When TbS2 (P21/c) is calculated with r2SCAN, the formation energy per atom is -2.02 eV atom⁻¹.

We ran r2SCAN on HfNbCo2 (Fm-3m) and found that its incompressibility is 173 GPa.

When La2TeBr2 (R-3m) is calculated with r2SCAN+rVV10, the volume is 34.1 Å³ per atom.

When InSn2Cl5 (P21/c) is calculated with HSEsol, the net magnetization is 0.00 μB/atom.

We ran r2SCAN on La2Fe2Co12Zn3 (R3m) and found that its volumetric mass density is 8.20 g/cm3, its energy above the convex hull of competing phases is 94 meV atom⁻¹, its cohesive energy is 4.18 eV atom⁻¹ and its electronic density of states at the Fermi level N(EF) is 0.57 per eV per atom.

When Hf2GeO6 (C2/c) is calculated with PBE, the calculated min. direct gap is 3.70 eV.

When BiAsO4 (P21/m) is calculated with PBE, the volumetric mass density is 6.10 g/cm3, the energy above the convex hull of competing phases is -126 meV atom⁻¹ and the cohesive energy is 4.29 eV atom⁻¹. In the lab, BiAsO4 (rooseveltite, monazite type, P21/c) shows a density of 6.86 g/cm³.

We ran r2SCAN on CrSi2 (Fddd) and found that its volume is 11.6 Å³ per atom. In experiments on CrSi2 (P6422), the volume is 12.02 Å³/atom (diffraction).

When BaMg5Sb4 (P-3m1) is calculated with r2SCAN, the ε_elec from r2SCAN is 10.00.

When CsNbF6 (Fm-3m) is calculated with PBE, the volume is 30.7 Å³ per atom. Experimentally, CsNbF6 (R-3) has a volume of 18.22 Å³/atom (diffraction).

We ran r2SCAN on SrThF4 (I4/mcm) and found that its volumetric mass density is 6.47 g/cm3, its cohesive energy is 5.62 eV atom⁻¹ and its electronic density of states at the Fermi level N(EF) is 0.071 per eV per atom.

When Ce2TiB5 (Pmma) is calculated with PBE, the incompressibility is 134 GPa.

When Li7CuFe2O10 (C2/m) is calculated with r2SCAN+U, the volume is 8.3 Å³ per atom.

When KFeO2 (Fd-3m) is calculated with r2SCAN+U, the volume is 18.9 Å³ per atom. Measurements on KFeO2 (Pbca) find a volume of 15.55 Å³/atom (diffraction).

When BaPaOF5 (C2) is calculated with r2SCAN, the volume is 14.7 Å³ per atom.

When YFe3Co2 (P6/mmm) is calculated with PBE, the volume is 14.4 Å³ per atom.

We ran r2SCAN+rVV10 on Fe3GaS6 (P1) and found that its volume is 21.1 Å³ per atom.

We ran r2SCAN+rVV10 on LiFeS2 (P1) and found that its volumetric mass density is 2.68 g/cm3, its energy above the convex hull of competing phases is 48 meV atom⁻¹ and its cohesive energy is 4.06 eV atom⁻¹.

When AcBiTe (Pnma) is calculated with HSE06, the calculated min. direct gap is 1.07 eV.

We ran r2SCAN+rVV10 on Tl3ErBr6 (C2) and found that its formation energy per atom is -1.40 eV atom⁻¹.

We ran r2SCAN+U on FeVO3 (P-1) and found that its volumetric mass density is 4.95 g/cm3 and its energy above the convex hull of competing phases is 24 meV atom⁻¹.

When Li3AlTiO5 (Pna21) is calculated with r2SCAN, the volume is 10.6 Å³ per atom.

When Al2SiO2N2 (Pm) is calculated with r2SCAN, the volumetric mass density is 3.02 g/cm3 and the cohesive energy is 6.11 eV atom⁻¹. When Al2SiO2N2 (β, P63/m) is measured, the density is 3.045 g/cm³ (calculated from lattice parameters).

We ran HSEsol on KZnInAs2 (I-4m2) and found that its calculated VBM–CBM gap is 0.89 eV.

When CuNiS6 (P2/m) is calculated with r2SCAN+rVV10, the volumetric mass density is 3.87 g/cm3, the cohesive energy is 3.64 eV atom⁻¹ and the electronic density of states at the Fermi level N(EF) is 0.42 per eV per atom.

We ran HSE06 on defect chalcopyrite CdIn2Se4 and found that its calculated min. direct gap is 1.87 eV. When it is measured, the smallest direct gap is 1.49 eV (β, absorption edge).

We ran r2SCAN on CaAu5Si (P4/mmm) and found that its calculated VBM–CBM gap is 0.00 eV.

We ran r2SCAN+rVV10 on Li4CoMn2N3 (C2) and found that its maximum local moment m_max is 3.12 μB and its Js is 0.00 T.

When NiPdGe2 (Pmc21) is calculated with r2SCAN, the volumetric mass density is 8.76 g/cm3, the energy above the convex hull of competing phases is 12 meV atom⁻¹, the cohesive energy is 4.46 eV atom⁻¹ and the electronic density of states at the Fermi level N(EF) is 0.27 per eV per atom.

When HfZrAl2 (R3m) is calculated with r2SCAN, the volume is 18.8 Å³ per atom.

We ran r2SCAN+rVV10 on CsCoCl4 (P-1) and found that its net magnetization is 0.00 μB/atom.

We ran PBE on VMnFeSi (F-43m) and found that its formation energy per atom is -0.54 eV atom⁻¹.